DFT results

formula & space group & functional & formation enthalpy [eV atom⁻¹] & experimental value \\
\hline
SrCrO4 & I41/a & DFT (PBE) & -2.40 & SrCrO4 (monoclinic, P21/c): formation enthalpy -1435 kJ/mol \\
SmTbMn2O6 & Pmc21 & r²SCAN+U+rVV10 & -3.05 & - \\
elpasolite ErNaCs$_2$F$_6$ & - & r²SCAN0 & -3.70 & - \\
CoYH$_6$ & R$\bar{3}$m, no. 166 & r2SCAN meta-GGA & -0.41 & - \\
Na$_6$O$_5$ & R3m, no. 160 & r2SCAN meta-GGA & -1.18 & - \\
AgNaCs$_2$Br$_6$ & I4/m, no. 87 & r²SCAN+rVV10 & -1.26 & - \\
MnRbCl$_4$ & P2$_1$/c, no. 14 & r²SCAN+U+rVV10 & -1.61 & - \\
Mg$_2$Tb$_2$Sr & I4/mmm, no. 139 & DFT (PBE) & -0.03 & - \\
CH$_2$Cl$_2$·H$_2$O & P2$_1$, no. 4 & r²SCAN+D4 & -0.58 & - \\
CaLu2HfO6 & P-1 & r2SCAN meta-GGA & -3.71 & - \\
SnMgLi$_5$Sb & R3m, no. 160 & r²SCAN+rVV10 & -0.55 & - \\
double perovskite NbInSr$_2$O$_6$ & P2$_1$/c, no. 14 & r2SCAN meta-GGA & -2.90 & - \\
Bi$_2$Sn & R$\bar{3}$m, no. 166 & r2SCAN meta-GGA & 0.04 & - \\
Ag2Ga3Cl13 & P1 & r²SCAN+rVV10 & -1.07 & - \\
ordered SbTe$_{1.5}$Se$_{0.5}$ & P$\bar{1}$, no. 2 & r²SCAN+rVV10 & -0.12 & - \\
TlPdBr3 & R-3c & r²SCAN+rVV10 & -0.62 & - \\
Co$_6$W$_7$ & R$\bar{3}$m, no. 166 & DFT (PBE) & -0.05 & - \\
Li7V2O2Br9 & C2/m & r²SCAN+U+rVV10 & -1.70 & - \\
Sn$_2$La$_3$Si & C2/c, no. 15 & r2SCAN meta-GGA & -0.84 & - \\
GdAgS$_2$ & R$\bar{3}$m, no. 166 & DFT (PBE) & -1.30 & - \\
ZnIrGe & P4/nmm, no. 129 & r2SCAN meta-GGA & -0.25 & - \\
vacancy-ordered double perovskite potassium hexachlorotitanate(IV) & - & r2SCAN meta-GGA & -2.08 & formation enthalpy -1761 kJ/mol, or -2.028 eV/atom (powder, 298.15 K, National Bureau of Standards evaluation of thermochemical measurements) \\
Mn$_3$GeO$_5$ & C222, no. 21 & r²SCAN+U & -1.92 & - \\
V$_2$NaF$_6$ & P$\bar{3}$1m, no. 162 & r²SCAN+rVV10 & -3.18 & - \\
Cs2TiVF6 & P-3m1 & r²SCAN+U & -3.06 & - \\
Fe$_{10}$N$_9$ & P$\bar{4}$m2, no. 115 & r2SCAN meta-GGA & -0.07 & - \\
Ru$_2$SrSb$_2$ & I4/mmm, no. 139 & r2SCAN meta-GGA & -0.51 & - \\
AuSr$_2$Sb & Fm$\bar{3}$m, no. 225 & r2SCAN meta-GGA & -1.07 & - \\
SmCd3 & P63/mmc & r2SCAN meta-GGA & -0.29 & - \\
BeEuF$_4$ & I4$_1$/a, no. 88 & r²SCAN+rVV10 & -3.88 & - \\
PtCo$_3$Fe & Cm, no. 8 & r2SCAN meta-GGA & -0.08 & - \\
Bi$_3$Gd$_4$ & I$\bar{4}$3d, no. 220 & r²SCAN+rVV10 & -1.01 & - \\